First-principles data

We ran revPBE on Mo$_{2}$Ru$_{3}$ (R$\bar{3}$m, no. 166) and found that its density of states within about 0.2 eV of the Fermi level is 1.248 states/eV per atom.

We ran PBEsol on a 2D sheet of AlGa$_{2}$Sb$_{3}$Te$_{9}$ (remark: doubtful) and found that its work function is 4.97 eV.

When HgSTe$_{2}$Zn$_{2}$ (P3m1, no. 156) is calculated with PBEsol, the bulk modulus is 51 GPa.

We ran SCAN on AlAs$_{2}$Ga (P3m1, no. 156) (P3m1-type order, 50% pairs of dissimilar atoms) and found that its theoretical band gap is 1.07 eV.

We ran PBE on IrO2 (P42/mnm) (-2.25% biaxial strain in the (001) plane) and found that its density of states within about 0.2 eV of the Fermi level is 0.455 states/eV per atom.

In experiments on BaMnSb2 (I4/mmm) at ambient pressure, a = 4.53, c = 24.34 Å (diffraction). When BaMnSb2 (I4/mmm) (at 1.5 GPa) is calculated with PBE, the lattice constant a is 4.414 Å, the lattice constant c is 24.14 Å, the density is 6.154 g/cm³, the mean distance to the nearest neighbour is 3.022 Å, the shortest distance from Ba to its first shell of neighbours is 3.537 Å and the longest distance from Ba to its first shell of neighbours is 3.946 Å.

When S$_{2}$TlY (R$\bar{3}$m, no. 166) (with the lattice vectors of TlBiS$_{2}$) is calculated with r2SCAN, the mean electron mass is 1.10 electron masses.

We ran r2SCAN on Nb3TiO8 (C222) (remark: doubtful: it includes the strain energy of another functional's geometry) and found that its energy of formation is -2.89 eV per atom.

When CoFe$_{2}$Pd (P$\bar{6}$m2, no. 187) is calculated with LDA, the density of states within about 0.2 eV of the Fermi level is 1.250 states/eV per atom, the mean Fermi velocity is 2.289 10⁵ m/s, the spin polarisation near the Fermi level is -63.02 % and the largest spin moment on one atom is 2.601 μB.

When Na2F (P-3m1) is calculated with PET-OMat-S (machine-learned potential) (remark: without LO-TO splitting), the top optical phonon is 220 cm⁻¹.

When Mg$_{3}$O$_{4}$Zn (Pm$\bar{3}$m, no. 221) is calculated with MACE-MPA-0+D3(BJ) (machine-learned potential), the volume is 9.5 Å³ per atom.

We ran PBE on tausonite (strontium titanate) (starting symmetry: Pmmm) (remark: doubtful: it includes the strain energy of another functional's geometry) and found that its energy relative to the Pm-3m structure is -0.02 meV/atom.

We ran HSE03 on Ba2Sc4HfZrO12 (Pm) and found that its theoretical band gap is 4.77 eV.

We ran HSE06@PBE on CdTe$_{6}$Zn$_{5}$ (C222, no. 21) and found that its theoretical band gap is 1.32 eV.

When Ti5SnP6 (C2/m) is calculated with PBE, the mean distance from the P site to its 6 nearest neighbours is 2.557 Å.

We ran LDA on AuZr (Pm$\bar{3}$m, no. 221) and found that its density of states within about 0.2 eV of the Fermi level is 1.249 states/eV per atom and its mean Fermi velocity is 3.888 10⁵ m/s.

When HfO$_{4}$V (P$\bar{4}$m2, no. 115) is calculated with SCAN, the net moment is 0.17 μB per atom.

When AsGa$_{3}$Sb$_{2}$ (Imm2, no. 44) ([010] axis strained uniaxially by -0.5%) is calculated with BLYP, the volume is 30.0 Å³ per atom.

We ran PBEsol on Pt2Ni2SiGe3 (Pm) and found that its density of states within about 0.2 eV of the Fermi level is 0.338 states/eV per atom.

When MgAl (Fd-3m) is calculated with PET-OMat-S (machine-learned potential), the volume is 19.5 Å³ per atom.

In the lab, MgCu2 (Fd-3m) shows a volume of 14.42 Å³/atom (diffraction). We ran RPBE on MgCu2 (Fd-3m) and found that its volume is 15.1 Å³ per atom.

As measured, unstrained KMgF3 (Pm-3m) has an electronic permittivity of 1.85 (single crystal, infrared reflectivity at room temperature) and a refractive index of 1.404 (powder, at 589 nm, grain immersion). We ran PBE on parascandolaite (potassium magnesium fluoride) (+3% (001) biaxial strain) and found that its mean electronic relative permittivity is 2.051, its long-wavelength refractive index (mean over directions) is 1.432 and its birefringence (extraordinary less ordinary index) is -0.005.

When HfPbGeSiO8 (P-1) is calculated with LDA, the volume is 10.6 Å³ per atom.

We ran PBE+D3(BJ) on NbReSSe3 (P3m1) and found that its net moment is 0.03 μB per atom.

In experiments on HfGeO4 (I41/a), the volume is 10.34 Å³/atom (diffraction). When hafnium germanate (Cmmm, no. 65) is calculated with PBE, the volume is 11.3 Å³ per atom.

We ran PBEsol on Ca2HfZrO6 (P4/mmm) and found that its energy of formation is -3.22 eV per atom.

We ran PBE+D3(BJ) on GaIn$_{3}$Se$_{4}$ (P3m1, no. 156) (-1% (0001) biaxial strain) and found that its volume is 27.8 Å³ per atom.

In the lab, RbCl (rocksalt, Fm-3m) at ambient pressure shows a band gap of 8.2 eV (80 K, direct, Γ15(3/2)-Γ1 interband threshold, optical absorption). We ran GW (G0W0@LDA) on B1 rubidium chloride (P = 4.5 GPa) and found that its theoretical smallest direct gap is 8.202 eV.

When Ge$_{3}$Si (P3m1, no. 156) (+2.4% (0001) biaxial strain) is calculated with PBE0, the theoretical band gap is 0.00 eV.

As measured, Ge (Fd-3m) at ambient pressure has a volume of 22.63 Å³/atom (298 K, diffraction). We ran PET-OMAD-S (machine-learned potential) on germanium (P = 1.5 GPa) and found that its volume is 22.3 Å³ per atom.

We ran LDA on yttrium niobate (P2$_{1}$/c, no. 14) (-1% (100) biaxial strain) (remark: doubtful) and found that its mean electron mass is 0.62 electron masses.

Measurements on HfTiO4 (orthorhombic alpha-PbO2 type, disordered, Pbcn) find a formation enthalpy of -2034 kJ/mol (powder, 298 K, oxide-melt solution calorimetry with tabulated oxide enthalpies). When hafnium titanate (P$\bar{4}$m2, no. 115) is calculated with SevenNet-l3i5 (machine-learned potential), the energy of formation is -3.16 eV per atom.